Calculated properties

Crystal, Symmetry, System, Theory, Remark, Result, measured
Nb6HfC2N5, "Imm2, No. 44", under 8 GPa, r²SCAN, -, lattice parameter along the a axis 3.126 Å; b-axis length 4.389 Å; lattice constant c 22.02 Å; mass density 9.127 g/cc; mean nearest-neighbour distance 2.182 Å; smallest first-neighbour distance of carbon 2.172 Å, -
Ge3S2Te4, "P3m1, No. 156", +1% (0001) biaxial strain, r2SCAN+rVV10, -, lattice parameter along the a axis 3.704 Å; lattice constant c 19.46 Å; mass density 5.691 g/cc; mean nearest-neighbour distance 2.664 Å; smallest first-neighbour distance of germanium 2.508 Å; longest Ge–neighbour distance in the first coordination sphere 2.783 Å, -
Cd3MgSe2Te2, "P3m1, No. 156", -, r²SCAN, -, lattice parameter along the a axis 4.473 Å; lattice constant c 14.60 Å; mass density 5.085 g/cc; mean nearest-neighbour distance 2.708 Å, -
MnNb5, "P4/mmm, No. 123", -, r²SCAN, -, lattice parameter along the a axis 3.196 Å; lattice constant c 9.821 Å; mass density 8.597 g/cc; mean nearest-neighbour distance 2.760 Å; smallest first-neighbour distance of manganese 2.705 Å; longest Mn–neighbour distance in the first coordination sphere 2.705 Å, -
Al2In4P5As, "P3m1, No. 156", +1.6% (0001) biaxial strain, HSE06, -, lattice parameter along the a axis 4.155 Å; lattice constant c 19.93 Å; mass density 4.140 g/cc; mean nearest-neighbour distance 2.490 Å; smallest first-neighbour distance of indium 2.545 Å; longest In–neighbour distance in the first coordination sphere 2.589 Å, -
Pt2RhFe5, "I4/mmm, No. 139", -, PBEsol, -, lattice parameter along the a axis 5.282 Å; lattice constant c 7.308 Å; mass density 12.58 g/cc; mean nearest-neighbour distance 2.612 Å, -
NiPtCoSi3, "Pmm2, No. 25", -, PBEsol, -, lattice parameter along the a axis 3.741 Å; b-axis length 3.782 Å; lattice constant c 5.687 Å; mass density 8.193 g/cc; mean nearest-neighbour distance 2.318 Å, -
SbInO3, Pnma, -, HSE06, -, lattice parameter along the a axis 6.141 Å; b-axis length 7.990 Å; lattice constant c 5.467 Å; mass density 7.047 g/cc; mean nearest-neighbour distance 2.053 Å; smallest first-neighbour distance of antimony 2.004 Å, -
C2H18CdN2O12S2, "P-1, No. 2", -, HSE06+D3, -, lattice parameter along the a axis 6.870 Å; b-axis length 7.208 Å; lattice constant c 7.349 Å; mass density 2.229 g/cc; mean nearest-neighbour distance 1.176 Å; smallest first-neighbour distance of oxygen 0.978 Å, "a = 6.911, b = 7.306, c = 7.363 Å (single crystal, 293 K, single-crystal X-ray diffraction, on the paper's own axes)"
benchrotrene, "P2_1/m, No. 11", -, HSE06+D3, -, lattice parameter along the a axis 6.012 Å; b-axis length 10.96 Å; lattice constant c 6.547 Å; mass density 1.677 g/cc; mean nearest-neighbour distance 1.144 Å; angle β between the conventional lattice vectors a and c 100.6 °, "a = 6.023, b = 10.94, c = 6.517 Å (single crystal, 100 K, single-crystal X-ray diffraction, on the paper's own axes)"
SnPb4Se3Te2, "I4mm, No. 107", -2% (001) biaxial strain, HSE06, -, lattice parameter along the a axis 4.363 Å; lattice constant c 31.93 Å; mass density 7.865 g/cc; mean nearest-neighbour distance 2.975 Å; smallest first-neighbour distance of lead 2.932 Å; longest Pb–neighbour distance in the first coordination sphere 3.689 Å, -
Ga8Mn3Hf, "P3m1, No. 156", -, r²SCAN, doubtful: two programs disagree under PBEsol, lattice parameter along the a axis 5.219 Å; longest Mn–neighbour distance in the first coordination sphere 3.228 Å, -
ordered MoSe1.5Te0.5, "Pm, No. 6", -, r2SCAN+D3(BJ), -, lattice parameter along the a axis 6.095 Å; b-axis length 3.319 Å; lattice constant c 6.623 Å; mass density 6.897 g/cc; mean nearest-neighbour distance 2.563 Å, -
C8H10P2, "P2_1/c, No. 14", under 4 GPa, r2SCAN+D3(BJ), -, lattice parameter along the a axis 6.062 Å; b-axis length 6.917 Å; lattice constant c 8.819 Å; mass density 1.617 g/cc; mean nearest-neighbour distance 1.173 Å; smallest first-neighbour distance of hydrogen 1.089 Å, -
SnCu6, "R-3m, No. 166", +2.25% (10-10) biaxial strain, r²SCAN, -, lattice parameter along the a axis 4.092 Å; lattice constant c 18.60 Å; mass density 9.024 g/cc; mean nearest-neighbour distance 2.478 Å; smallest first-neighbour distance of tin 2.628 Å; longest Sn–neighbour distance in the first coordination sphere 2.672 Å, -
Ga3In3PSb5, "Pmm2, No. 25", -, r²SCAN, -, lattice parameter along the a axis 5.553 Å; b-axis length 5.604 Å; lattice constant c 9.406 Å; mass density 6.770 g/cc; mean nearest-neighbour distance 2.858 Å; smallest first-neighbour distance of antimony 2.791 Å, -
YSO, "Cm, No. 8", "ordering with Cm symmetry, 82% of pairs unlike", PBEsol, -, lattice parameter along the a axis 8.641 Å; b-axis length 3.983 Å; lattice constant c 6.226 Å; mass density 4.246 g/cc; mean nearest-neighbour distance 2.106 Å, -
V2Ti3N4, "C2/m, No. 12", under 4 GPa, r²SCAN, -, lattice parameter along the a axis 9.714 Å; b-axis length 2.933 Å; lattice constant c 7.343 Å; mass density 5.664 g/cc; mean nearest-neighbour distance 2.018 Å; smallest first-neighbour distance of vanadium 1.959 Å, -
Sn4Mn, "Fmmm, No. 69", -, PBEsol, -, lattice parameter along the a axis 6.217 Å; b-axis length 6.273 Å; lattice constant c 12.19 Å; mass density 7.405 g/cc; mean nearest-neighbour distance 2.713 Å, -
Ir2MoMg, "P4/mmm, No. 123", -, r²SCAN, -, lattice parameter along the a axis 2.863 Å; lattice constant c 7.259 Å; mass density 14.08 g/cc; mean nearest-neighbour distance 2.705 Å, -
chromium thiochloride, "P3m1, No. 156", -, rev-vdW-DF2, -, lattice parameter along the a axis 3.409 Å; lattice constant c 5.757 Å; mass density 3.426 g/cc; mean nearest-neighbour distance 2.372 Å; smallest first-neighbour distance of chromium 2.321 Å; longest Cr–neighbour distance in the first coordination sphere 2.472 Å, -
zinc monoselenide, "P6_3mc, No. 186", "ε_[11-20] = -2.4%, uniaxial", PBEsol, -, lattice parameter along the a axis 3.987 Å; lattice constant c 32.71 Å; mass density 5.416 g/cc; mean nearest-neighbour distance 2.427 Å; smallest first-neighbour distance of selenium 2.427 Å; longest Se–neighbour distance in the first coordination sphere 2.442 Å, unstrained ZnSe (F-43m): density 5.26 g/cm³ (theoretical density)
C4H4N8, "P2_1/c, No. 14", under 0.5 GPa, HSE06+D3, -, lattice parameter along the a axis 7.375 Å; b-axis length 5.253 Å; lattice constant c 9.253 Å; mass density 1.679 g/cc; mean nearest-neighbour distance 1.182 Å; smallest first-neighbour distance of hydrogen 1.073 Å, "C4H4N8 (P21/c): a = 7.488, b = 5.266 Å (single crystal, 93 K, single-crystal X-ray diffraction, on the paper's own axes)"
RuCuAl2, P4/mmm, -, PBEsol, -, lattice parameter along the a axis 3.039 Å; lattice constant c 5.660 Å; mass density 6.944 g/cc; mean nearest-neighbour distance 2.562 Å, -
wurtzite-stannite HgCu2GeS4, "Pmn2_1, No. 31", -, HSE06, -, lattice parameter along the a axis 7.732 Å; b-axis length 6.591 Å; lattice constant c 6.337 Å; mass density 5.435 g/cc; mean nearest-neighbour distance 2.293 Å; smallest first-neighbour distance of germanium 2.232 Å, "a = 7.688, b = 6.556, c = 6.314 Å (X-ray powder diffraction, on the paper's own axes), density 5.526 g/cm³ (wurtz-stannite, 300 K, X-ray)"
Li2TaO3, C2/m, Immm order, r²SCAN, -, lattice parameter along the a axis 4.920 Å; b-axis length 9.549 Å; lattice constant c 4.919 Å; mass density 7.375 g/cc; mean nearest-neighbour distance 2.011 Å, -
Tl3AsSe3, R3m, +2.25% uniaxial strain along [1-100], PBEsol, -, lattice parameter along the a axis 9.957 Å; lattice constant c 6.896 Å; mass density 7.862 g/cc; mean nearest-neighbour distance 2.697 Å; smallest first-neighbour distance of selenium 2.414 Å; longest Se–neighbour distance in the first coordination sphere 2.416 Å, "unstrained Tl3AsSe3 (R3m): a = 9.8, c = 7.08 Å, density 7.83 g/cm³"
In9AgNi5, "P31m, No. 157", +1% (0001) biaxial strain, r²SCAN, -, lattice parameter along the a axis 7.746 Å; lattice constant c 5.354 Å; mass density 8.563 g/cc; mean nearest-neighbour distance 2.647 Å; smallest first-neighbour distance of indium 2.630 Å; longest In–neighbour distance in the first coordination sphere 3.345 Å, -
Ba6ZrO8, Fm-3m, -, HSE06, -, lattice parameter along the a axis 10.74 Å; mass density 5.585 g/cc; mean nearest-neighbour distance 2.438 Å, -
MoNb2TiS8, "Imm2, No. 44", under 1.5 GPa, r2SCAN+D3(BJ), -, lattice parameter along the a axis 3.261 Å; b-axis length 23.71 Å; lattice constant c 5.706 Å; mass density 4.412 g/cc; mean nearest-neighbour distance 2.429 Å; smallest first-neighbour distance of niobium 2.451 Å, -
CaCu5-type Co5Y, -, -, PBEsol, -, lattice parameter along the a axis 4.828 Å; lattice constant c 3.892 Å; mass density 8.105 g/cc; mean nearest-neighbour distance 2.459 Å; smallest first-neighbour distance of cobalt 2.394 Å; longest Co–neighbour distance in the first coordination sphere 2.414 Å, "a = 4.937, c = 3.978 Å, density 7.58 g/cm³ (CaCu5 type)"
Li2Ba2STeF2, "P4mm, No. 99", -, r2SCAN+rVV10, -, lattice parameter along the a axis 4.322 Å; lattice constant c 9.393 Å; mass density 4.600 g/cc; mean nearest-neighbour distance 2.608 Å, -